Simulation summary

PBEsol gives Al₁₀NbW [P312, #149] (-2% [0001] uniaxial strain) a lattice constant a of 4.944 Å, a lattice constant c of 8.754 Å, a density of 4.897 g/cm³, a mean distance to the nearest neighbour of 2.727 Å, a shortest distance from W to its first shell of neighbours of 2.714 Å and a longest distance from W to its first shell of neighbours of 2.855 Å.

LDA predicts that Ge₃Ni₃PdSi [Pm, #6] has a lattice constant a of 5.330 Å, a lattice constant b of 3.413 Å, a lattice constant c of 5.809 Å, a density of 8.306 g/cm³, a mean distance to the nearest neighbour of 2.328 Å and a β of the conventional cell of 90.47 °.

r²SCAN gives high quartz (O₂Si) (+1% [0001] uniaxial strain) a lattice constant a of 5.041 Å, a lattice constant c of 5.600 Å, a density of 2.429 g/cm³, a mean distance to the nearest neighbour of 1.610 Å, a shortest distance from O to its first shell of neighbours of 1.610 Å and a longest distance from O to its first shell of neighbours of 1.610 Å. In experiments on unstrained O2Si (high quartz (hexagonal, called α in source), P6222), the density is 2.533 g/cm³ (high-temperature form). In experiments on unstrained O2Si (high-quartz, P6422), a = 5.02, c = 5.48 Å (high-temperature form).

PBEsol predicts that NTa [P6₃mc, #186] has a lattice constant a of 3.120 Å, a lattice constant c of 6.048 Å, a density of 12.70 g/cm³, a mean distance to the nearest neighbour of 1.962 Å and a shortest distance from Ta to another atom of 1.962 Å. As measured, NTa (phase not stated) has a density of 13.7 g/cm³.

PBEsol gives a 2D sheet of Cu₂S₄W a lattice constant a of 5.369 Å, a mean distance to the nearest neighbour of 2.250 Å and a height between the outermost atoms of 2.578 Å.

PBEsol predicts that BiInO3 [R-3] has a lattice constant a of 5.809 Å, a density of 8.585 g/cm³ and a mean distance to the nearest neighbour of 2.196 Å.

PBE gives BaCu2Se2 [I4/mmm] a lattice constant a of 4.072 Å, a lattice constant c of 13.20 Å, a density of 6.411 g/cm³ and a mean distance to the nearest neighbour of 2.701 Å. When it is measured, a = 4.04, c = 13.185 Å (diffraction).

rev-vdW-DF2 predicts that MoVS4 [P-6m2] has a lattice constant a of 3.164 Å, a lattice constant c of 12.07 Å, a density of 4.365 g/cm³, a mean distance to the nearest neighbour of 2.380 Å, a shortest distance from V to its first shell of neighbours of 2.352 Å and a longest distance from V to its first shell of neighbours of 2.352 Å.

PBE predicts that InGaAlP3 [P3m1] has a lattice constant a of 3.995 Å, a lattice constant c of 9.827 Å, a density of 3.721 g/cm³ and a mean distance to the nearest neighbour of 2.410 Å.

PBE gives BInP₂ [R3m, #160] a lattice constant a of 3.682 Å, a lattice constant c of 18.91 Å, a density of 4.210 g/cm³, a mean distance to the nearest neighbour of 2.136 Å, a shortest distance from P to its first shell of neighbours of 1.943 Å and a longest distance from P to its first shell of neighbours of 2.209 Å.

PBE+D3(BJ) gives ordered SnReS₃.₅Se₀.₅ [P3m1, #156] a lattice constant a of 3.437 Å, a lattice constant c of 23.47 Å, a density of 6.316 g/cm³, a mean distance to the nearest neighbour of 2.505 Å, a shortest distance from Se to its first shell of neighbours of 2.531 Å and a longest distance from Se to its first shell of neighbours of 2.531 Å.

PBE+D3(BJ) predicts that PtSSe [C2/m, #12] (+4.5% (010) biaxial strain) has a lattice constant a of 12.05 Å, a lattice constant b of 3.593 Å, a lattice constant c of 6.630 Å, a density of 8.421 g/cm³, a mean distance to the nearest neighbour of 2.450 Å and a shortest distance from S to its first shell of neighbours of 2.410 Å.